At the DD-r2SCANH level, Y4Zn2Ge2AsN7 (space group Pm) (far pair) shows a calculated largest E_g near the Fermi energy of 2.536 eV and a calculated energy of the lowest unoccupied state relative to the highest occupied state of 2.536 eV. According to HSE, a substitutional mercury impurity at the zinc site (site 1 of 2) in tetragonal CdZn4O5 (space group I-4m2, tetragonal) (1 in 20) has a calculated largest E_g near the Fermi energy of 1.721 eV and a calculated energy of the lowest unoccupied state relative to the highest occupied state of 1.721 eV. At the GW (G0W0 from r2SCAN) level, a neutral N-on-P antisite (site 2 of 5) in Ga5AlNP5 (space group Pm) (24-atom cell) shows a calculated largest E_g near the Fermi energy of 1.060 eV and a calculated energy of the lowest unoccupied state relative to the highest occupied state of 1.060 eV. At the HSE level, a neutral Rb vacancy (site 3 of 3) in Rb3KAu2Sb2 (space group Pm) (32-atom cell) (remark: doubtful: the k-mesh, or the interpolation on it, may be too coarse) shows a calculated largest E_g near the Fermi energy of 1.350 eV. According to mBEEF, a neutral palladium antisite on the selenium site in rhombohedral Ba2PdSe (space group R-3m, rhombohedral) (28-atom cell) has a calculated largest E_g near the Fermi energy of 1.210 eV and a calculated energy of the lowest unoccupied state relative to the highest occupied state of 1.210 eV. At the RS-DDH level, alpha-GeSe (space group Pnma) shows a calculated largest E_g near the Fermi energy of 1.248 eV and a calculated energy of the lowest unoccupied state relative to the highest occupied state of 1.248 eV. Measurements on GeSe (Pnma) find a band gap of 1.0 eV (single crystal, optical absorption). At the HSE level, zinc-blende CdS (space group F-43m) shows a calculated largest E_g near the Fermi energy of 2.131 eV and a calculated energy of the lowest unoccupied state relative to the highest occupied state of 2.131 eV. As measured, it has a band gap of 2.42 eV (sphalerite, 298 K). According to optB86b-vdW, a substitutional boron impurity at the silicon site (site 2 of 5) in triclinic CaSi2O5 (1 in 8) has a calculated largest E_g near the Fermi energy of 4.137 eV and a calculated energy of the lowest unoccupied state relative to the highest occupied state of 0.809 eV. At the PBEsol+U level, a neutral vacant fluorine site in perovskite potassium vanadium trifluoride (space group Pm-3m, cubic) (40-atom cell) (remark: not the ground state) shows a calculated largest E_g near the Fermi energy of 1.447 eV and a calculated energy of the lowest unoccupied state relative to the highest occupied state of 1.447 eV. According to DSH, a substitutional bromine impurity at the chlorine site (site 5 of 5) in rhombohedral Li4CuCl5 (space group R3m, rhombohedral) (6.67% Br) (remark: doubtful: differences from other cells or methods may come from unequal k-meshes, smearings or other settings) has a calculated largest E_g near the Fermi energy of 6.549 eV and a calculated energy of the lowest unoccupied state relative to the highest occupied state of 6.549 eV. At the HSE level, rhombohedral BiAsSe3 (space group R3m, rhombohedral) shows a calculated largest E_g near the Fermi energy of 0.758 eV and a calculated energy of the lowest unoccupied state relative to the highest occupied state of 0.758 eV. At the r²SCAN level, a neutral selenium antisite on the sulfur site (site 2 of 4) in trigonal Zn4S2SeTe (space group P3m1, trigonal) (48-atom cell) shows a calculated largest E_g near the Fermi energy of 0.803 eV and a calculated energy of the lowest unoccupied state relative to the highest occupied state of 0.803 eV. According to r2SCANh, a substitutional cobalt impurity at the aluminum site in chalcopyrite silver aluminium diselenide (1 in 8) has a calculated largest E_g near the Fermi energy of 1.111 eV, a calculated energy of the lowest unoccupied state relative to the highest occupied state of 0.342 eV, a total spin magnetic moment of the cell of 4 μB and a largest on-site spin moment of 2.626 μB. Measurements on undoped AgAlSe2 (chalcopyrite, I-42d) find a band gap of 2.55 eV. According to r2SCAN+rVV10, GeSb2Te4 (space group R3m) has a calculated largest E_g near the Fermi energy of 0.280 eV and a calculated energy of the lowest unoccupied state relative to the highest occupied state of 0.280 eV. At the r2SCAN0 level, a substitutional germanium impurity at the thallium site in cubic PdTl2F6 (space group Fm-3m, cubic) (1 in 8) shows a calculated largest E_g near the Fermi energy of 1.493 eV, a calculated energy of the lowest unoccupied state relative to the highest occupied state of 0.691 eV, a total spin magnetic moment of the cell of 1 μB and a largest on-site spin moment of 0.586 μB. According to mBEEF, a neutral vacant gallium site (site 5 of 6) in monoclinic Ga6P3As2Sb (space group Cm, monoclinic) (36-atom cell) has a calculated largest E_g near the Fermi energy of 0.752 eV and a calculated energy of the lowest unoccupied state relative to the highest occupied state of 0.000 eV.